Simulation summary

| Formula | Symmetry | Case | Functional | Remark | EA [eV] | experiment |
|---|---|---|---|---|---|---|
| InScY$_{2}$N$_{4}$ | I$\bar{4}$m2 | (100) face, 4.8 Å film | PBE0+D3(BJ) | - | 1.68 | - |
| Rb2KScH6 | Fm-3m | (110) surface, 9.7 Å film | GGA-PBE | - | 2.04 | - |
| SnGeSi$_{4}$ | P3m1 | (11$\bar{2}$0) face, 4.0 Å film, hydrogen-capped | SCAN | - | 2.96 | - |
| Pb5Se3Te2 | C2/m | (100) surface, 12.9 Å film | PW91 | - | 4.09 | - |
| common salt (NaCl) | - | (110) film, about 8 Å thick, with Ag for the outermost Na | LAK | - | 4.16 | - |
| AlBN$_{2}$ | R3m | (11$\bar{2}$0) face, 8.6 Å film | GGA-PBEsol | - | 2.68 | - |
| SnSi3 | C2/m | (100) surface, 9.9 Å film, hydrogen-capped | r²SCAN | - | 3.63 | - |
| NaAgBi2Cl8 | - | sheet | HSE06@PBE | - | 4.30 | - |
| rock-salt sodium fluoride | Fm$\bar{3}$m | (001) face, 9.4 Å film | rSCAN | - | 0.77 | - |
| cristobalite-like germanium(IV) selenide | I$\bar{4}$2d | (110) face, 10.2 Å film | GGA-PBE | - | 4.32 | - |
| MnMgS$_{2}$ | Cm | (010) face, 5.5 Å film | GGA-PBE | not the ground state | 4.15 | - |
| Cd$_{2}$BaCTe | P3m1 | (11$\bar{2}$0) face, 8.8 Å film | GGA-PBE | - | 3.19 | - |
| BiSbTe$_{3}$ | R3m | sheet, 2 layers | HSE | doubtful | 4.39 | - |
| pyrite-type CdS$_{2}$ | - | (001) face, 12.6 Å film | PBE+rVV10L | doubtful: the k-points may have missed a band edge, or a crossing of bands | 3.72 | - |
| Ge$_{2}$CO$_{2}$ | I$\bar{4}$m2 | sheet, 2 layers | LAK | - | 5.74 | - |
| Sn$_{2}$ZrHfS$_{8}$ | Pm | sheet, 1 layer | optB88-vdW | - | 5.51 | - |
| hafnium zirconate (HfZrO$_{4}$) | Pmmn | (100) face, 3.5 Å film | HSE06@PBE | - | 1.66 | - |
| zinc silicon nitride (ZnSiN$_{2}$) | R3m | (11$\bar{2}$0) face, 7.6 Å film | PBE+D3(BJ) | - | 4.23 | - |
| HfSnO4 | Pnc2 | (010) surface, 9.8 Å film | r²SCAN | - | 4.99 | - |
| trigonal tellurium | P3$_{1}$21 | (10$\bar{1}$1) face, 9.5 Å film | GGA-PBE | - | 4.39 | Te (P3121): electron affinity = 4.6 eV |
| cadmium dichloride (CdCl$_{2}$) | R$\bar{3}$m | sheet, 3 layers | PBEsol+D3(BJ) | - | 3.89 | - |
| Ga3P3H2 | R3m | sheet, 1 layer | LDA | doubtful | 2.29 | - |
| InBNP | P3m1 | (11$\bar{2}$0) face, 5.1 Å film | r²SCAN | - | 4.43 | - |
| CdI2-type platinum(IV) selenide | - | sheet, 1 layer | GGA-PBE | - | 4.17 | - |
| tungsten(IV) sulfide (WS$_{2}$) | P6$_{3}$/mmc | sheet, 5 layers | LDA | - | 4.38 | WS2 (R3m): electron affinity = 3.62 eV (film, 1 layer, inverse photoemission with UPS) |
| Rb2S3 | Cmc21 | (100) surface, 7.4 Å film | GGA-PBEsol | - | 2.83 | - |
| 4H-Ge | P63/mmc | (0001) surface, 6.7 Å film, hydrogen-capped | RPBE | - | 4.09 | - |
| zinc-blende ZnSe | - | (110) face, 6.0 Å film | GGA-PBE | - | 3.59 | electron affinity = 4.12 eV ((110) face, photoemission ionisation energy minus band gap) |
| δ-GaSe | P63mc | sheet, 2 layers | LDA | - | 4.26 | GaSe (phase not stated): electron affinity = 3.35 eV |
| α-quartz silicon(IV) oxide | P3$_{1}$21 | (0001) face, 5.5 Å film | r²SCAN | - | 4.75 | SiO2 (amorphous): electron affinity = 0.9 eV (298 K) |
| BaSrHfZrO6 | I-4 | (100) surface, 11.7 Å film | GGA-PBE | - | 2.11 | - |
| ZnMgO$_{2}$ | Cm | (010) face, 6.5 Å film | LDA | - | 3.53 | - |